crystal; space group; system; method; volume per atom [Å³ per atom]; lab value
PtVTe3S; P3m1; -; r2SCAN+D3(BJ); 24; -
SC16 gallium monoarsenide; Pa-3; +1.5% equibiaxial strain in (111); PBEsol+D3(BJ); 21; unstrained GaAs (F-43m): volume 22.59 Å³/atom (diffraction)